DFT results

Experiment gives InCuSe2 (I-42d) a band gap of 1.05 eV (optical absorption). chalcopyrite InCuSe2 was studied in PBE0+D3(BJ), where its computed E_g^dir equals 1.238 eV.
Within PBEsol, a sheet of CdPbBr4 (in-plane ε_xx = ε_yy = -0.5%) is found to have a computed E_g^dir of 3.409 eV.
ordered Ga0.5Al0.5As [Cm] was studied in LDA, where its computed E_g^dir equals 0.960 eV.
Within GW (G0W0@LDA), SnLi2N2 [P-3m1] (uniaxial strain ε = +0.5% along [0001]) is found to have a computed E_g^dir of 3.315 eV.
Within r²SCAN, K3AuH4O4 [Imm2] is found to have a computed E_g^dir of 0.579 eV.
ordered Hf0.5Ti0.5O2 [I41/amd] was studied in HSE03, where its computed E_g^dir equals 5.011 eV.
Experiment gives GeO2 (rutile, P42/mnm) at ambient pressure a band gap of 4.68 eV (10 K, optical absorption). rutile GeO2 [P42/mnm] (pressurized to 15 GPa) was studied in r2SCANh, where its computed E_g^dir equals 4.084 eV.
In4TeSeS2 [P3m1] was studied in PBE+D3(BJ), where its computed E_g^dir equals 0.231 eV.
Within LDA, ordered In0.375Ga0.25Al0.375P [Cm] ((001) biaxial strain, ε_∥ = +1.5%, ε_⊥ = 0) (remark: doubtful: the result may owe much to the strain of another method's geometry) is found to have a computed E_g^dir of 1.085 eV.
2H-GeC (pressurized to 4.5 GPa) was studied in WC, where its computed E_g^dir equals 2.979 eV.
ordered Ba0.5Sr0.5FCl [Imma] (uniaxial strain ε = -1% along [010]) was studied in HSE06@PBE, where its computed E_g^dir equals 7.079 eV.
Experimentally, TaLiO3 (R3c) has a smallest direct gap of 4.9 eV (298 K). Within GW (G0W0@PBE), ferroelectric TaLiO3 is found to have a computed E_g^dir of 5.221 eV.